Calculated properties

Ta3NbO10 (Amm2), under uniaxial strain of +0.5% in the [100] direction
functional: r2SCAN+SOC
computed smallest direct gap: 3.221 eV

Ga2Al2PAs3 (P-4m2)
functional: LDA
computed smallest direct gap: 1.056 eV

TaNbO5 (Pmm2), +3.6% shear strain between [010] and [100]
functional: LDA
computed smallest direct gap: 2.424 eV

ScAgBr4 (P2/m), -2.4% uniaxial strain along [001]
functional: PBE0
computed smallest direct gap: 3.356 eV

In3GaSe4 (Cm)
functional: HSE06@PBE
computed smallest direct gap: 0.900 eV

Cs2RbF3 (I4/mmm)
functional: PBE0@PBE
computed smallest direct gap: 8.162 eV

GeSe, sheet
functional: PBE+SOC
computed smallest direct gap: 1.118 eV

PbFCl (F-43m)
functional: PBE+U
computed smallest direct gap: 4.116 eV
experimental value: PbFCl (P4/nmm): band gap = 5.2 eV (single crystal, reflection spectroscopy)

Sr2OCl2 (Cmmm), lattice parameters set to Ba2OCl2 values
functional: HSE06@PBE
computed smallest direct gap: 4.849 eV

Sr4RhTaO8 (C2/m), sheared by +6.75% between the [100] and [010] axes
functional: r2SCANh
computed smallest direct gap: 2.382 eV

Ga2AlN3 (P3m1)
functional: PBEsol
computed smallest direct gap: 2.103 eV
experimental value: Ga2AlN3 (alloy, P63mc): band gap = 4.09 eV (film, photoluminescence peak)

InAl3As4 (Pm)
functional: GW (G0W0@PBE)
computed smallest direct gap: 1.775 eV

La2SSe2 (P-6m2), -0.5% biaxial strain in the (10-10) plane
functional: HSE06@PBE
computed smallest direct gap: 2.633 eV

In4PAs3 (P-43m)
functional: HSE06
computed smallest direct gap: 0.435 eV

InGa4N5 (Imm2)
functional: HSE06@PBE
computed smallest direct gap: 1.944 eV
experimental value: InGa4N5 (alloy, P63mc): band gap = 2.58 eV (film, 51 nm, band-edge photoluminescence peak)

lithium cesium chromate (F-43m)
functional: GW (G0W0@PBE)
computed smallest direct gap: 5.910 eV

Li2CaTa2O7 (I4/mmm)
functional: PBEsol
computed smallest direct gap: 2.545 eV

MgZnO2 (R-3m), ε_biax = +2.4% in the (0001) plane, all other strains zero
functional: HSE06@PBE
computed smallest direct gap: 4.405 eV
experimental value: MgZnO2 (alloy, P63mc): band gap = 4.5 eV (film)

GeSSe, 2D form
functional: r²SCAN
computed smallest direct gap: 0.580 eV

Sn3GeO8 (P2)
functional: HSE06@PBE
computed smallest direct gap: 3.027 eV

KTaO2S (P4/mmm), at 20 GPa
functional: HSE06
computed smallest direct gap: 1.361 eV

Mg2PBr (R-3m)
functional: PBEsol
computed smallest direct gap: 1.304 eV

RbAgO (P4/nmm)
functional: LDA (VWN)
computed smallest direct gap: 0.664 eV

Ba2ZrTiO6 (P4/mmm)
functional: WC
computed smallest direct gap: 2.269 eV

lanthanum lutetium oxide (P3m1)
functional: PBE0@PBE
computed smallest direct gap: 6.787 eV
experimental value: LaLuO3 (perovskite, Pnma): optical gap = 5.6 eV

In3GaAl2N6 (P3m1)
functional: PBE0@PBE
computed smallest direct gap: 2.046 eV

AuCuBr2 (P-4m2)
functional: HSE03
computed smallest direct gap: 1.203 eV

WMoO6 (Pm)
functional: PBE0@PBE
computed smallest direct gap: 4.652 eV

GeBi2Sb2Te7 (P-3m1)
functional: r2SCAN+rVV10
computed smallest direct gap: 0.375 eV

calcium carbodiimide (R-3m), under uniaxial strain of -1.2% in the [11-20] direction
functional: HSE06@PBE
computed smallest direct gap: 5.470 eV

Ca2AuN (Fm-3m), at 7.5 GPa
functional: WC
computed smallest direct gap: 0.672 eV

tausonite (strontium titanium trioxide), sheared by +1.5% between the [110] and [001] axes
functional: PBEsol
computed smallest direct gap: 2.101 eV
experimental value: unstrained SrTiO3 (cubic perovskite, Pm-3m): smallest direct gap = 3.75 eV (Γ-Γ)